DFT results

We ran HSE06@PBE on alpha-germanium telluride (under uniaxial strain of +2.4% in the [0001] direction, other dimensions fixed) (remark: doubtful: the step to a band edge, which was taken from another method's bands, may not hold here) and found that its calculated smallest direct gap is 0.919 eV.
We ran HSE06@PBE on PbB2GeO6 (R-3) (biaxially strained by +3% in the (0001) plane, cell otherwise fixed) and found that its calculated smallest direct gap is 5.474 eV.
We ran DFT-r2SCAN on K2NaAsCl6 (Fm-3m) (at 4 GPa) and found that its calculated smallest direct gap is 3.614 eV.
We ran GW (G₀W₀@PBE) on InGa2PAs2 (Imm2) and found that its calculated smallest direct gap is 0.885 eV.
When Sr2HfZrN4 (C2/m) (under uniaxial strain of +4.5% in the [100] direction, other dimensions fixed) is calculated with DFT-PBE, the calculated smallest direct gap is 0.569 eV.
We ran optB88-vdW on ScCuOSe (Pmm2) (with the lattice vectors of ScCuOTe) and found that its calculated smallest direct gap is 0.644 eV.
We ran DFT-PBEsol on ScGaO3 (P63/mmc) ([0001] axis strained uniaxially by +1%) and found that its calculated smallest direct gap is 2.929 eV.
We ran PBE0@PBE on magnesium metasilicate (MgSiO3) (C2/m) ((100) biaxial strain, ε = -3%) and found that its calculated smallest direct gap is 8.108 eV. Measurements on unstrained MgSiO3 (enstatite, Pbca) find a band gap of 8.8 eV (300 K, normal-incidence specular reflectance).
When SnGeSeTe (Pm) is calculated with DFT-HSE06, the calculated smallest direct gap is 1.055 eV.
We ran GW (G₀W₀@PBE) on WMoO6 (Amm2) (applied [100]–[010] shear of +3.6%) and found that its calculated smallest direct gap is 2.406 eV.
When AlGa2N3 (Cc) ([100] axis strained uniaxially by -0.5%) is calculated with PBE0@PBE, the calculated smallest direct gap is 4.483 eV. As measured, AlGa2N3 (alloy, P63mc) has a band gap of 4.09 eV (film, photoluminescence peak).
When WSTe (Cm) ([100] axis strained uniaxially by -1.6%) is calculated with DFT (LDA), the calculated smallest direct gap is 1.316 eV.
We ran DFT-PBEsol on LiLaSb2O7 (I-4m2) ((001) biaxial strain, ε = -4.5%) and found that its calculated smallest direct gap is 0.947 eV.
We ran PBEsol+D3 on SnCdO2 (P4mm) and found that its calculated smallest direct gap is 1.044 eV.
We ran WC on TiO2 (P42/nmc) (on the lattice of ZrO2) and found that its calculated smallest direct gap is 2.062 eV. Experimentally, unstrained TiO2 (anatase, I41/amd) has a smallest direct gap of 3.5 eV.
We ran HSE03 on Mg5S3SeTe (Imm2) and found that its calculated smallest direct gap is 2.727 eV.
When spinel CdY2Se4 (applied [110]–[001] shear of +0.75%) is calculated with DFT-PBEsol, the calculated smallest direct gap is 0.473 eV.
When SnSi7 (Pm) (+1% biaxial strain in the (001) plane, other dimensions held) is calculated with RPBE, the calculated smallest direct gap is 0.207 eV.
When CdZnS2 (P3m1) ((0001) biaxial strain, ε = +3%) is calculated with HSE06@PBE, the calculated smallest direct gap is 2.207 eV.
We ran PBEsol0 on Na4PbO3 (Cc) and found that its calculated smallest direct gap is 3.877 eV.
When Be3MgS2Te2 (R3m) is calculated with DFT-PBE, the calculated smallest direct gap is 1.765 eV.
We ran HSE06@PBE on Ba2LaTaO6 (C2/m) ((001) biaxial strain, ε = -2%) and found that its calculated smallest direct gap is 5.543 eV.
We ran HSE06@PBE on Na2CdHfO4 (I-4m2) (at 3 GPa) and found that its calculated smallest direct gap is 4.572 eV.
When Li8HfO6 (R-3) ((0001) biaxial strain, ε = +0.8%) is calculated with HSE06@PBE, the calculated smallest direct gap is 7.310 eV.
When Ga4Te2SeS (P3m1) is calculated with r2SCAN+D4, the calculated smallest direct gap is 0.852 eV.
We ran GW (G₀W₀@PBE) on SnTeO4 (Cmmm) and found that its calculated smallest direct gap is 2.609 eV.
When AlInO3 (R3c) (+1.6% biaxial strain in the (0001) plane) is calculated with DFT-PBEsol, the calculated smallest direct gap is 2.237 eV.
When In4S5Se (C2) (+1% uniaxial strain along [100], other dimensions held) is calculated with DFT-PBEsol, the calculated smallest direct gap is 0.410 eV.
When NaGe3P3 (Pmc21) ((001) biaxial strain, ε = -1%) is calculated with HSE03, the calculated smallest direct gap is 1.980 eV.
We ran DFT-PBEsol on TiWO5 (Pmn21) (10 GPa) and found that its calculated smallest direct gap is 1.107 eV.
We ran GW (G₀W₀@PBE) on cubic rubidium zinc fluoride and found that its calculated smallest direct gap is 7.910 eV.
We ran HSE06@PBE on BiGaO3 (C2/m) ([001] axis strained uniaxially by +0.8%) and found that its calculated smallest direct gap is 2.829 eV.